Calculated properties

compound, space group, system, functional, remark, result, expt.
In2CuSb, Amm2, -, HSE12s, -, Fermi velocity averaged over the Fermi surface 7.820 10⁵ m/s, -
CS2, Pnma, -, HSE06+D3(BJ), -, calculated lowest direct band-gap energy E_dir 3.974 eV; hole effective mass (harmonic mean over directions) 1.516 mₑ, -
Sr2SiCN4, C2/m, -, PBEsol, -, polycrystalline transverse sound velocity 2.299 km/s; Debye temperature Θ_D from the average sound velocity 294.6 K, -
NbSi4C5, R3m, -, PBEsol, -, cell volume per atom 11.1 A^3/atom, -
CdWSe4, P2/c, -, LDA, -, average DOS within approximately ±0.4 eV of the Fermi level 0.334 states/eV per atom, -
Ca2Nb2Ni11Pd, I4/mmm, -, SevenNet-0 (machine-learned potential), -, bulk elastic modulus 121 GPa, -
GeH3BrClF, Pnma, -, r2SCAN+D3(BJ), -, lowest zone-centre optic mode frequency (negative when imaginary) 15.55 1/cm, -
SiCl4, I-43m, at 1.5 GPa, LDA, -, 50th-percentile optical transition energy 9.733 eV; hole effective mass (harmonic mean over directions) 1.680 mₑ, -
Ba3CaW2O6F8, P1, -, r2SCAN0, -, calculated E_g 6.38 eV, -
tetrataenite (NiFe), -, "uniaxial [110] strain of +2.25%, laterally clamped", MEAM (force field), -, lowest zone-centre optic mode frequency (negative when imaginary) 147.2 1/cm, -
HfSiO4, Cmmm, -, AM05, -, hole effective mass (harmonic mean over directions) 1.655 mₑ, -
thortveitite (Sc2Si2O7), C2/m, at 2.5 GPa, HSE06, -, cell parameter a 6.478 Å; b-axis length 8.474 Å; c-axis length 4.670 Å; density 3.426 g cm⁻³; avg. NN distance r_NN 1.703 Å; shortest Si–neighbor distance in the first coordination shell 1.606 Å, "Sc2Si2O7 (C2/m): a = 6.503, b = 8.498, c = 4.682 Å (structure refinement, on the paper's own axes); Sc2Si2O7 (thortveitite, C2/m) at ambient pressure: density = 3.3 g/cm³"
Co7Sn, Fm-3m, -, LAK, -, spin polarization near E_F -56.05 %; maximum atom-resolved spin moment 1.914 μB, -
In2TeSe, -, two-dimensional crystal, HLE17, doubtful, conduction band minimum below the vacuum level 5.62 eV, -
MoWCo4Ni2, Cmmm, "biaxial ε_∥ = -2.4%, (010) plane", r2SCAN, -, average DOS within approximately ±0.2 eV of the Fermi level 1.061 states/eV per atom; E(ε) − E(0) 16.89 meV atom⁻¹; mean in-plane stress (negative in compression) -10.38 GPa, -
C10Br8N2, P2_1/c, at a pressure of 2 GPa, r2SCAN+D3(BJ), -, largest N–ligand distance in the first coordination shell 1.174 Å; volume change -12.07 %, -